Calculated properties

| formula | symmetry | case | experiment | functional | remark | result |
|---|---|---|---|---|---|---|
| Pb4Bi2PN | Amm2 | - | - | LDA+SOC | doubtful: it includes the strain energy of another functional's geometry | E_form 0.29 eV per atom |
| SbAs | R3m | - | band gap 0 eV (metallic, no gap) | DFT-PBE | - | calculated Eg 0.00 eV |
| Mg2CuGeO4 | Cm | - | - | DFT (LDA) | - | E_form -1.82 eV per atom |
| Pb6ZnTe7 | R-3m | - | - | DFT (LDA) | doubtful: the gap is so narrow that the bands may be crossed or inverted | calculated lowest direct bandgap 0.447 eV |
| TaWSe4 | - | 2D sheet, +2% uniaxial strain in its plane, at right angles to a shortest lattice vector | - | SevenNet-l3i5 (machine-learned potential) | - | strain energy 2.847 meV per atom; in-plane uniaxial stress (+ tensile, − compressive) 1.366 N/m |
| VO | R-3m | - | - | WC | - | total magnetic moment per atom 0.00 Bohr magnetons per atom |
| Hf2Mo3SiCN3 | Imm2 | - | - | PET-MAD-S 1.6 (machine-learned potential) | - | lowest zone-centre optic mode frequency (negative when imaginary) -77.32 cm⁻¹ |
| SnWS2Se2 | P-6m2 | - | - | vdW-DF-cx | - | cell volume per atom 21.1 Å^3/atom |
| NaAu2 | Fd-3m | - | - | DFT-PBE | - | density of states within about 0.2 eV of the Fermi energy 0.244 states/eV per atom |
| Hf2TiCN2 | P-3m1 | - | - | DFT-r2SCAN | - | cell volume per atom 11.2 Å^3/atom |
| NiAg | Pm-3m | - | - | TPSS | - | total magnetic moment per atom 0.13 Bohr magnetons per atom |
| MgZn3O4 | P3m1 | +2% uniaxial strain along [0001] | MgZn3O4 (alloy, P63mc): band gap 3.83 eV (film, optical absorption) | DFT-PBE | - | calculated Eg 1.17 eV |
| ScInAl2N4 | I-4 | - | - | MACE-MPA-0 (machine-learned potential) | - | cell volume per atom 12.7 Å^3/atom |
| trigonal K3NaSe2O8 | - | +3% uniaxial strain along [1-100] | - | DFT-PBEsol | - | me* 0.55 m0 |
| InGaAlSb3 | P3m1 | +2.25% uniaxial strain along [1-100] | - | PET-OMat-S (machine-learned potential) | - | cell volume per atom 32.6 Å^3/atom |
| Ba2CeRuO6 | Fm-3m | - | - | DFT-PBEsol | - | total magnetic moment per atom 0.20 Bohr magnetons per atom |
| Ta2O5 | Pmmn | -0.75% uniaxial strain along [010] | unstrained Ta2O5 (Amm2): band gap 4.0 eV (powder, diffuse reflectance) | HSE06@PBE | - | calculated lowest direct bandgap 4.735 eV |
| Cu | - | +3% uniaxial strain along [111], other dimensions held | - | DFT-PBEsol | - | average nearest-neighbor distance ⟨dNN⟩ 2.519 Å; min. Cu–1NN distance 2.519 Å; maximum first-shell bond length around copper 2.570 Å |
| Al6Sb5As | Pm | +3% uniaxial strain along [100] | - | DFT (LDA) | - | me* 0.11 m0 |
| SrCaZr2O6 | Imm2 | - | - | revPBE | doubtful | mh* (harmonic average over directions) 0.865 m0 |
| WS2 | - | 2D sheet | - | PET-OMat-S (machine-learned potential) | - | average in-plane Young's modulus of the sheet 129.0 N/m |
| In5AlP6 | Cm | +1.5% uniaxial strain along [001] | - | DFT-PBEsol | - | cell volume per atom 24.6 Å^3/atom |
| TaNbSe8 | P422 | - | - | DFT-PBE | - | lowest zone-centre optic mode frequency (negative when imaginary) 88.14 cm⁻¹ |
| HfSn2SiO8 | Cmmm | - | - | revTPSS | - | E_form -2.32 eV per atom |
| MgZnO2 | Cm | - | - | DFT-PBEsol | - | cell volume per atom 11.9 Å^3/atom |
| Zr3WGe3Si5 | P2 | - | - | PET-OMAD-S (machine-learned potential) | - | E_form -0.51 eV per atom |
| WPt3 | I4/mmm | -2.25% biaxial strain in the (001) plane | - | PW91 | - | calculated Eg 0.00 eV |
| anti-rutile Ti2N | - | - | - | DFT-r2SCAN | - | density of states within about 0.2 eV of the Fermi energy 0.453 states/eV per atom; Hill shear modulus 121.8 GPa; VRH-averaged elastic modulus E 307.8 GPa; elastic modulus C11 309.2 GPa; elastic modulus C12 214.4 GPa; elastic modulus C13 110.3 GPa |
| MgP2SnS6 | - | 2D sheet, +0.8% biaxial strain in its plane | - | GLLB-SC | - | calculated lowest direct bandgap 3.651 eV |
| NiAs-type ScTe | - | +3% biaxial strain in the (0001) plane | - | DFT-PBEsol | - | cell volume per atom 25.1 Å^3/atom |
| La2FeAlO6 | P4/mmm | at 3 GPa | - | RPBE | doubtful | total magnetic moment per atom 0.26 Bohr magnetons per atom |
| B2 CoTi | - | - | - | DFT-PBE | - | cell volume per atom 13.3 Å^3/atom |